Simulation summary

Within r2SCAN+rVV10, Rb2ScInF6 in Fm-3m is found to have a formation energy of -3.28 eV/atom.

Within r2SCAN+rVV10, PbFCl-type BaHCl is found to have a formation energy of -1.92 eV/atom.

Within r2SCAN+rVV10, KPb2SbTe4 in R-3m is found to have a formation energy of -0.55 eV/atom.

Within r2SCAN+rVV10, KBrCl2 in Pa-3 is found to have a formation energy of -1.26 eV/atom.

Se5S in C2/c was studied in rev-vdW-DF2, where its formation energy equals 0.07 eV/atom.

NbWO2Cl4 in C2/m was studied in r2SCAN+rVV10, where its formation energy equals -1.83 eV/atom.

Within DFT (r2SCAN), LaYS2 in R-3m is found to have a formation energy of -2.35 eV/atom.

LiMg2Ag in P4/mmm was studied in DFT (r2SCAN), where its formation energy equals -0.15 eV/atom.

Within DFT (r2SCAN), LiSrCo4P4 in P4/mmm is found to have a formation energy of -0.72 eV/atom.

AgPbBiSe3 in P3m1 was studied in r2SCAN+rVV10, where its formation energy equals -0.43 eV/atom.

Within DFT (PBEsol), Sc2CuGa in Fm-3m is found to have a formation energy of -0.48 eV/atom.

Pd3As in I-4 was studied in DFT (r2SCAN), where its formation energy equals -0.37 eV/atom.

C49 HfSi2 in Cmcm was studied in DFT (r2SCAN), where its formation energy equals -0.56 eV/atom.

Within r2SCAN+rVV10, PtIn2I6 in R-3 is found to have a formation energy of -0.33 eV/atom.

NaSbTe2 in R-3m was studied in DFT (PBEsol), where its formation energy equals -0.44 eV/atom.

LaMgPb in P-62m was studied in DFT (PBE), where its formation energy equals -0.44 eV/atom.

Within r2SCAN+rVV10, Cs2Mo2O7 in P21/c is found to have a formation energy of -2.27 eV/atom. In experiments on it, the formation enthalpy is -2302 kJ/mol (alpha, monoclinic, powder, 298.15 K, solution calorimetry).

Within hybrid DFT (HSE06), CaBiO2Br in P21/m is found to have a formation energy of -1.97 eV/atom.

Pd3IrTe4 in P-3m1 was studied in DFT (r2SCAN), where its formation energy equals -0.27 eV/atom.

Th3B2C3 in P2/m was studied in DFT (PBEsol), where its formation energy equals -0.42 eV/atom.

Mg2Al3Ge4 in P-3m1 was studied in DFT (r2SCAN), where its formation energy equals 0.12 eV/atom.

Within DFT (r2SCAN), GdMn2B6 in Immm is found to have a formation energy of -0.56 eV/atom.

Mg4P2Te in I-4m2 was studied in hybrid DFT (HSE06), where its formation energy equals -0.78 eV/atom.

V3SbS6 in Cm was studied in DFT (r2SCAN), where its formation energy equals -0.89 eV/atom.

Pb2GeS3 in P21/m was studied in r2SCAN+rVV10, where its formation energy equals -0.51 eV/atom.

CsCaTaO4 in P4/nmm was studied in DFT (r2SCAN), where its formation energy equals -2.95 eV/atom.

Within HSE06+D3, AgHgNO3 in P21/m is found to have a formation energy of -0.14 eV/atom.

MgNiPb in Pnma was studied in DFT (r2SCAN), where its formation energy equals -0.09 eV/atom.

Within r2SCAN+rVV10, CaBrCl in Pca21 is found to have a formation energy of -2.52 eV/atom.

Within r2SCAN+rVV10, InNbF6 in R-3 is found to have a formation energy of -3.04 eV/atom.

RbAu in I41/amd was studied in DFT (r2SCAN), where its formation energy equals -0.32 eV/atom.

Within r2SCAN+rVV10, BaTiSi3O9 in P63 is found to have a formation energy of -3.20 eV/atom.